We ran hybrid DFT (HSE06) on the Fe-Ir-Cu compound FeIrCu2 (P4mm) (remark: not the ground state) and found that its calculated band gap is 0.00 eV.
When the W-Cu-Al compound W3Cu2Al3 (P3m1) is calculated with DFT (r2SCAN), the volume is 15.5 Å³ per atom.
We ran DFT (r2SCAN) on Ga3AlN3As (Pm) and found that its density of states within about 0.2 eV of the Fermi level is 0.038 states/eV per atom.
We ran rVV10 on A15 V3Pb (Pm-3n) and found that its volume is 16.1 Å³ per atom. Experiment gives it a volume of 15.04 Å³/atom (diffraction).
When the Nb-Ag compound NbAg4 (I4/m) (ε_biax = -2% in the (001) plane) is calculated with hybrid DFT (HSE06) (remark: without LO-TO splitting), the top optical phonon is 189 cm⁻¹.
We ran hybrid DFT (HSE06) on CaPtP (calcium platinum phosphide) (P63/mmc) and found that its energy of formation is -1.21 eV per atom.
When La3SbBiAs (C2/c) (pressurized to 1 GPa) is calculated with DFT (PBEsol), the lowest optical phonon at the zone centre (negative if imaginary) is 62.61 cm⁻¹.
When the Nb-In compound Nb3In (P4/mmm) is calculated with HSE12s (remark: doubtful), the mean Fermi velocity is 3.472 10⁵ m/s.
When the Sc-Hf-Pt compound Sc2HfPt3 (Immm) is calculated with AM05 (remark: doubtful: it includes the strain energy of another functional's geometry), the energy of formation is -1.14 eV per atom.
When LaZnSi (lanthanum zinc silicide) (P63/mmc) is calculated with DFT (PBEsol), the lowest optical phonon at the zone centre (negative if imaginary) is 102.0 cm⁻¹.
When the Co-Ni compound CoNi2 (I4/mmm) (ε_biax = -0.5% in the (001) plane) is calculated with DFT (r2SCAN), the lowest optical phonon at the zone centre (negative if imaginary) is 183.8 cm⁻¹.
When anti-rutile Ti2N is calculated with WC, the density of states within about 0.2 eV of the Fermi level is 0.492 states/eV per atom.
When the Cd-Au-Ag compound CdAu5Ag2 (Immm) is calculated with HSE12s, the density of states within about 0.4 eV of the Fermi level is 0.251 states/eV per atom and the energy of mixing from Au3Ag and Cd3Ag in the Cmmm structure is -70.24 meV/atom.
When SrAg2Te2 (strontium silver telluride) (Fmmm) is calculated with PBEsol+D3, the volume is 25.7 Å³ per atom.
When Rb2SrCdAs2 (rubidium strontium cadmium arsenide) (P-4m2) is calculated with DFT (PBEsol), the mean electron mass is 0.10 electron masses.
When Rb5AuI4 (rubidium gold iodide) (I4/mmm) is calculated with TASK, the mean electron mass is 0.69 electron masses.